In4N2PSb (Cm) by DFT-HSE06 → V/N 22 Å³/atom
Pt3Zn (I4/mmm) by PET-OMAD-S (machine-learned potential) → V/N 15 Å³/atom; vs experimental value: Pt3Zn (Pm-3m): volume 14.75 Å³/atom (diffraction)
Ag3AuO2 (R-3m) by DFT-PBEsol → V/N 17 Å³/atom
Ir2PdSi2 (P4/mbm) by DFT-PBEsol → V/N 14 Å³/atom
SrNi2Cd (R-3m) by r2SCAN+rVV10 → V/N 21 Å³/atom
Y2NiZnSi2 (Pmm2), external pressure of 10 GPa by DFT-HSE06 → V/N 17 Å³/atom
ScZrTaO6 (P42nm), (001) in-plane biaxial strain of +1.2% by r2SCAN+rVV10 → V/N 12 Å³/atom
Sr2TlGa3P4 (Cm) by DFT-HSE06 → V/N 24 Å³/atom
BaZrN2 (I-42d) by MACE-MPA-0+D3(BJ) (machine-learned potential) → V/N 19 Å³/atom
quaternary Heusler MnCoNiSn, (001) in-plane biaxial strain of -1% by MACE-MPA-0 (machine-learned potential) → V/N 14 Å³/atom
Hg2Zn2S3Te (P3m1) by PET-OMAD-S (machine-learned potential) → V/N 24 Å³/atom
anti-rutile Ti2N, -0.75% strain applied along the [110] axis by PET-OMat-S (machine-learned potential) → V/N 12 Å³/atom; vs experimental value: unstrained Ti2N (P42/mnm): volume 12.37 Å³/atom (diffraction)
CuAl4 (I4/mmm) by DFT-PBEsol → V/N 15 Å³/atom
TiN by DFT-PBEsol → V/N 9 Å³/atom; vs experimental value: volume 9.51 Å³/atom (diffraction)
TaNiIr2 (I-4m2) by HSE12s → V/N 14 Å³/atom
MgZn5SSe5 (Cm) by SevenNet-0 (machine-learned potential) → V/N 23 Å³/atom
3C-BaRuO3 by OFR2 (remark: doubtful) → V/N 13 Å³/atom; vs experimental value: BaRuO3 (R-3m): volume 13.78 Å³/atom (diffraction)
Ti2Se (P63/mmc), -3.6% biaxial strain in the (0001) plane by DFT-PBEsol → V/N 16 Å³/atom; vs experimental value: unstrained Ti2Se (Pnnm): volume 16.46 Å³/atom (diffraction)
K2AuH (R-3m) by DFT-r2SCAN → V/N 29 Å³/atom
Au2As (Fm-3m) by DFT-r2SCAN → V/N 20 Å³/atom
GaBAsSb (Pmm2), external pressure of 1.5 GPa by PET-MAD-S 1.6 (machine-learned potential) → V/N 20 Å³/atom
AlB4N5 (I-4m2), (001) in-plane biaxial strain of -1.5% by DFT-PBEsol → V/N 7 Å³/atom
PdSe2 (P21/c), (001) in-plane biaxial strain of -2% by r2SCAN+rVV10 → V/N 22 Å³/atom; vs experimental value: unstrained PdSe2 (Pbca): volume 21.20 Å³/atom (diffraction)
BaAu2PbTe4 (I222) by PET-MAD-S 1.6 (machine-learned potential) → V/N 35 Å³/atom
AlBN2 (P-4m2), -1% biaxial strain in the (001) plane by rSCAN → V/N 8 Å³/atom
TaOs3 (Pm-3m) by DFT (LDA) → V/N 14 Å³/atom
Ba3In4O9 (R32) by DFT-r2SCAN → V/N 15 Å³/atom
W3Cr (Fm-3m) by OFR2 → V/N 15 Å³/atom
InGa4AlSb6 (P3m1), -3% strain applied along the [11-20] axis by DFT-PBEsol → V/N 29 Å³/atom
SrCa2O3 (P-3m1), external pressure of 3 GPa by DFT (LDA) → V/N 14 Å³/atom
MgLa2GaN (P4/mmm) by PET-OMat-S (machine-learned potential) → V/N 23 Å³/atom
CdHg6Se7 (R3m) by DFT-HSE06 → V/N 29 Å³/atom